DFT results

TiZn2Al5 (space group P-1) by HSE06 -> volume 16.1 Å3/atom
cubic CsCdCl3 (space group Pm-3m), V(Cs)^0 center, periodic cell with 35 atoms by LDA -> theoretical largest eigenvalue gap in the neighborhood of the Fermi level 1.385 eV, theoretical energy separation between the highest filled and lowest empty states 0.000 eV; vs experiment: undoped CsCdCl3 (P63/mmc): optical gap = 4.75 eV (optical absorption)
Ga2BN2P (space group Imm2), (100) surface, 9.6 Å film by r2SCAN+rVV10 -> theoretical minimum direct band gap 2.014 eV
(110)-oriented MgSn2Sb2 surface (space group Cmc21), 9.1 Å thick by PBEsol -> work function Φ 4.00 eV
Sn3As2Se6 (space group P-3), Ag(Sn) center (6-fold site), 1 in every 9 substituted by MACE-MPA-0 (machine-learned potential) (remark: doubtful: it relaxed to a cell whose proportions differ from the given one's by over 8%) -> ΔE_sub 0.54 eV
ScMo2Al4 (space group I4/mmm) by HSE06 -> volume 16.4 Å3/atom
CrPd2Au6 (space group C2/m) by PET-OMat-S (machine-learned potential) (remark: not the ground state) -> modulus of rigidity (Hill average) 31.39 GPa, Hill-averaged Young's modulus 86.45 GPa, Hill-averaged Poisson ratio 0.377, longitudinal sound velocity v_l (polycrystalline) 3.179 km s⁻¹, shear sound speed (polycrystalline) 1.413 km s⁻¹, Debye characteristic temperature from elastic data 184.7 K
LaHBr2 (space group P63/mmc) by rev-vdW-DF2 -> volume 25.2 Å3/atom
GaAl5As4Sb2 (space group P2), neutral Ga-on-As antisite (site 1 of 3), 24-atom cell, from the pure elements by r2SCAN+D4 (remark: doubtful) -> formation energy E_f 2.52 eV
Sc2AgZn (space group P4/mmm), Ta substituting for Sc, 1 in 16 by HSE06 -> DOS near E_F (about ±0.4 eV) 0.568 states/eV per atom
LaScPd6 (space group P4/mmm), In(Pd) center (next to 8 Pd and 4 Sc), 1 in every 24 substituted by r2SCAN -> lattice parameter a 4.141 angstrom, cell parameter along the c axis 8.058 angstrom, mean dopant–neighbour distance over the 12 closest atoms 2.883 angstrom, per-atom volume change ΔV/V_0 0.973 %
AgCu2Al4 (space group R-3m), Zn(Al) center (next to 12 Al), 1 in every 16 substituted by mBEEF -> DOS near E_F (about ±0.4 eV) 0.263 states/eV per atom